DFT results

Compound  Symmetry  Theory  Remark  Computed VBM–CBM gap [eV]  measured
high-pressure orthorhombic FeP$_{4}$  -  HSE  -  1.85  FeP4 (monoclinic, P21/c): band gap = 0.32 eV (300 K, thermal gap, twice the resistivity activation energy, resistivity vs temperature)
SnSO$_{4}$  No. 62  HSE  -  5.27  -
SiHBr  No. 11  HSE  -  2.88  -
ZnGeI2F2  C2  HSE  -  3.62  -
Pm$_{3}$SnSe$_{2}$  No. 71  r2SCAN+rVV10  4f levels left out  0.00  -
SnB$_{2}$O$_{3}$F$_{2}$  No. 143  HSE  -  5.78  SnB2O3F2 (P31m): band gap = 5.1 eV (powder, UV-vis reflectance)
Fe$_{2}$MnSi  No. 225  r²SCAN  -  0.00  -
LiBeBN$_{2}$  No. 51  r2SCAN+rVV10  -  2.85  -
LaMg$_{2}$Si$_{2}$  No. 139  r²SCAN  -  0.00  -
LiVN2  I-42d  HSE  -  2.32  -
Au2HgAs2  Cmcm  HSE  -  0.36  -
LiZrTe$_{2}$  No. 166  HSE  -  0.00  -